When A-Gd2O3 is calculated with MVS, the largest spin moment on one atom is 6.751 μB. When ScCoZn in Imma, No. 74 is calculated with MACE-MPA-0 (machine-learned potential), the volume is 15 Å³ per atom. When spinel TiS2 is calculated with LDA (remark: doubtful: it includes the strain energy of another functional's geometry), the formation energy is -1.4 eV per atom. Experimentally, TiS2 (P-3m1) has a formation enthalpy of -426.9 kJ/mol, or -1.475 eV/atom (powder, combustion calorimetry). We ran PBEsol on MgLa2CN in Cmmm (1 + 1 superlattice) and found that its density of states within about 0.4 eV of the Fermi level is 0.483 states/eV per atom. We ran HSEsol on a 2D slab of SiP (two layers, parallel, P over Si) and found that its calculated smallest direct gap is 2.671 eV. When a 2D slab of Ca2In2S5 (two layers, turned 180°, S over S) is calculated with r²SCAN+D3(BJ), the binding energy of the two layers is 0.147 J/m². We ran WC on SrAuPb2 in Cmcm, No. 63 and found that its density of states within about 0.4 eV of the Fermi level is 0.415 states/eV per atom. We ran r2SCAN on CuBSeS in P-4, No. 81 (2 + 2 superlattice) and found that its hole mass (harmonic mean over directions) is 0.619 m_e and its median energy of the optical transitions is 5.447 eV.